Simulation summary

Q: What does SevenNet-l3i5 (machine-learned potential) give for Cu3 N1 (P6322)?
A: The volume per atom is 11.2 Å³ per atom.
Experimentally, Cu3 N1 (Pm-3m) has a volume of 13.87 Å³/atom (diffraction).

Q: What does PET-OMat-S+D3(BJ) (machine-learned potential) give for O6 Sn5 Zn1 (Pmm2) (-2% uniaxial strain along [010])?
A: The volume per atom is 17.1 Å³ per atom.

Q: What does DFT-PBEsol give for ordered In0.2Ga0.8As0.4Sb0.6 (I-4m2) (+1.6% biaxial strain in the (001) plane)?
A: The strain component in the direction normal to (001) is -1.605 %.

Task: estimate the SevenNet-l3i5 (machine-learned potential) result for O3 Sr1 Ti1 (P4mm).
Answer: volume per atom 12.4 Å³ per atom
Experiment gives O3 Sr1 Ti1 (Pm-3m) a volume of 11.91 Å³/atom (diffraction).

Task: estimate the GW (G₀W₀@PBE) result for Bi1 Li2 O6 Sb1 (R3).
Answer: theoretical min. direct gap 2.381 eV

Task: estimate the HSE03 result for Cu2 Fe1 Se4 Sn1 (I-42m) (+0.5% biaxial strain in the (001) plane).
Answer: net magnetization 0.00 μB per atom

Q: What does GFN1-xTB (tight binding) give for As1 Ga1?
A: The bulk modulus B0 is 56 GPa.
In the lab, As1 Ga1 (F-43m) shows a bulk modulus of 75.4 GPa (single crystal, 298 K, from single-crystal elastic constants).

Q: What does hybrid DFT (HSE06) give for ordered Ga0.75In0.25N (P3m1)?
A: The theoretical band gap Eg is 1.86 eV.
Experiment gives Ga0.75In0.25N (alloy, P63mc) a band gap of 2.55 eV (film, 105 nm, 295 K, optical transmission).